According to GGA-PBEsol, B3 BeSe (+1.2% axial strain in the [110] direction) has a calculated VBM–CBM gap of 2.38 eV. As measured, unstrained BeSe (adamantine, F-43m) has a band gap of 4.3 eV (300 K). At the revPBE level, ScCuS2 (P3m1) shows a calculated VBM–CBM gap of 0.97 eV. In experiments on it, the band gap is 2.05 eV (powder, diffuse reflection spectroscopy). At the r2SCAN meta-GGA level, TiSiO4 (I-4) (at the lattice parameters of GeSiO4) shows a calculated VBM–CBM gap of 4.97 eV. At the r2SCAN meta-GGA level, CdHgSe2 (P3m1) (remark: doubtful: the gap is so narrow that the bands may be crossed or inverted) shows a calculated VBM–CBM gap of 0.09 eV. At the PBE+D3 level, 1T-SnS2 (+1% (0001) biaxial strain) shows a calculated VBM–CBM gap of 1.28 eV. In experiments on unstrained SnS2 (CdI2 type, P-3m1), the band gap is 2.22 eV (single crystal, 300 K, indirect, allowed transitions, optical absorption). According to mBJ, BaAgSb (P63/mmc) (at the lattice parameters of BaAgBi) has a calculated VBM–CBM gap of 0.41 eV. At the DFT-LDA level, white tin (Sn) (at 1 GPa) shows a calculated VBM–CBM gap of 0.00 eV. In the lab, Sn (I41/amd) at ambient pressure shows a band gap of 0 eV (a metal, no gap). According to TPSS, rutile SnO2 (P42/mnm) (+0.75% (001) biaxial strain) has a calculated VBM–CBM gap of 0.91 eV. Experimentally, unstrained SnO2 (P42/mnm) has a band gap of 3.3 eV (powder, diffuse-reflectance absorption edge). At the GGA-PBEsol level, rocksalt CaSe (Fm-3m) (at 2 GPa) shows a calculated VBM–CBM gap of 1.78 eV. As measured, CaSe (Fm-3m) at ambient pressure has a band gap of 3.85 eV. According to PBE0@PBE, Al3P2N (Cmc21) has a calculated VBM–CBM gap of 3.36 eV. According to PBE0@PBE, ZB InP (+1% (110) biaxial strain) has a calculated VBM–CBM gap of 1.82 eV. When unstrained InP (zincblende, F-43m) is measured, the band gap is 1.42 eV. At the DFT-LDA level, TaAg3 (Pm-3m) shows a calculated VBM–CBM gap of 0.00 eV.